{"formula": "Pb2SiC", "sg": "#25", "case": "-1.2% uniaxial strain along [001]", "xc": "rev-vdW-DF2", "average volume per atom [Å³ per atom]": 23.3}
{"formula": "BaSrZrTiO6", "sg": "#47", "xc": "DFT-PBE", "average volume per atom [Å³ per atom]": 13.8}
{"formula": "ZrCo4Al8", "sg": "#139", "xc": "SevenNet-0 (machine-learned potential)", "average volume per atom [Å³ per atom]": 13.9}
{"formula": "Tl3Mg", "sg": "#194", "xc": "DFT-PBE", "average volume per atom [Å³ per atom]": 29.0}
{"formula": "TaPtS4", "sg": "#10", "xc": "r²SCAN+D3(BJ)", "average volume per atom [Å³ per atom]": 19.9}
{"formula": "Hf4ZrN5", "sg": "R-3m", "case": "-1% biaxial strain in the (0001) plane", "xc": "DFT-PBEsol", "average volume per atom [Å³ per atom]": 11.3}
{"formula": "ZrNbCN", "sg": "#123", "case": "+0.5% biaxial strain in the (001) plane", "xc": "DFT-PBEsol", "average volume per atom [Å³ per atom]": 11.6}
{"formula": "Pt2Ni2GeSi3", "sg": "#6", "case": "+2% uniaxial strain along [100]", "xc": "DFT-PBEsol", "average volume per atom [Å³ per atom]": 13.7}
{"formula": "CaPbTi2O6", "sg": "P4/mmm", "xc": "DFT-r2SCAN", "average volume per atom [Å³ per atom]": 11.9}
{"formula": "NbMoAl10", "sg": "#148", "case": "-1% uniaxial strain along [0001]", "xc": "PET-OMat-S (machine-learned potential)", "average volume per atom [Å³ per atom]": 15.8}
{"formula": "cubic LaCoO3", "sg": "#221", "xc": "DFT-PBE", "average volume per atom [Å³ per atom]": 11.3, "measured": "volume 11.15 Å³/atom (diffraction)"}
{"formula": "MnMoO4", "sg": "#65", "case": "+0.5% biaxial strain in the (010) plane", "xc": "DFT (LDA)", "average volume per atom [Å³ per atom]": 9.8, "measured": "unstrained MnMoO4 (C2/m): volume 14.23 Å³/atom (diffraction)"}
{"formula": "wurtzite InSb", "case": "started as Cmc21", "xc": "DFT-PBE", "average volume per atom [Å³ per atom]": 36.5, "measured": "InSb (F-43m): volume 33.98 Å³/atom (diffraction)"}
{"formula": "Fe2Al", "sg": "#65", "xc": "PET-OMat-S (machine-learned potential)", "average volume per atom [Å³ per atom]": 12.5}
{"formula": "HfTiO4", "sg": "#30", "case": "-2.4% biaxial strain in the (001) plane", "xc": "DFT-PBE", "average volume per atom [Å³ per atom]": 11.4}
{"formula": "Si11GeN16", "sg": "#1", "xc": "SevenNet-l3i5+D3(BJ) (machine-learned potential)", "average volume per atom [Å³ per atom]": 10.6}
{"formula": "WTeCrMoS12", "sg": "#75", "xc": "DFT-PBEsol", "average volume per atom [Å³ per atom]": 25.6}
{"formula": "La2GeMoN4", "sg": "#187", "xc": "DFT-PBEsol", "average volume per atom [Å³ per atom]": 13.8}
{"formula": "CaHfAu10", "sg": "#191", "xc": "PET-OMat-S (machine-learned potential)", "average volume per atom [Å³ per atom]": 20.5}
{"formula": "cubic ZrC", "xc": "DFT-PBEsol", "average volume per atom [Å³ per atom]": 12.7, "measured": "volume 12.98 Å³/atom (298 K, diffraction)"}
{"formula": "L12 AgAu3", "case": "+1% biaxial strain in the (001) plane", "xc": "EAM (force field)", "average volume per atom [Å³ per atom]": 16.9}
{"formula": "rock-salt SnTe", "sg": "#225", "xc": "DFT-PBE", "average volume per atom [Å³ per atom]": 32.7, "measured": "volume 31.55 Å³/atom (diffraction)"}
{"formula": "VWCAs", "sg": "#160", "xc": "PET-OMAD-S (machine-learned potential)", "average volume per atom [Å³ per atom]": 12.5}
{"formula": "NaScTe2", "sg": "I4/mcm", "case": "at 1 GPa", "xc": "DFT-PBEsol", "average volume per atom [Å³ per atom]": 28.5}
{"formula": "InAl5P6", "sg": "Cm", "case": "-2% uniaxial strain along [010]", "xc": "PET-OMAD-S (machine-learned potential)", "average volume per atom [Å³ per atom]": 21.0}
{"formula": "Hf2ZrTiO8", "sg": "#8", "case": "+3% uniaxial strain along [001]", "xc": "PET-OMat-S (machine-learned potential)", "average volume per atom [Å³ per atom]": 13.8}
{"formula": "CuGaS2", "sg": "#123", "case": "-2.4% uniaxial strain along [001]", "xc": "r²SCAN+rVV10", "average volume per atom [Å³ per atom]": 15.3, "measured": "unstrained CuGaS2 (I-42d): volume 18.75 Å³/atom (diffraction)"}
{"formula": "MnN", "sg": "#119", "case": "-1.5% biaxial strain in the (001) plane", "xc": "DFT-PBE", "average volume per atom [Å³ per atom]": 9.9}
{"formula": "BaCaTi2O6", "sg": "#123", "case": "-0.5% uniaxial strain along [110]", "xc": "DFT-r2SCAN", "average volume per atom [Å³ per atom]": 12.1}
{"formula": "TiWN2", "sg": "#156", "xc": "PET-MAD-S 1.6 (machine-learned potential)", "average volume per atom [Å³ per atom]": 9.9}
{"formula": "TaMoN", "sg": "I-4m2", "xc": "PET-OMAD-S (machine-learned potential)", "average volume per atom [Å³ per atom]": 12.3, "measured": "TaMoN (P4/nmm): volume 12.34 Å³/atom (diffraction)"}
{"formula": "LaYAl2O6", "sg": "#164", "xc": "DFT-PBEsol", "average volume per atom [Å³ per atom]": 12.5}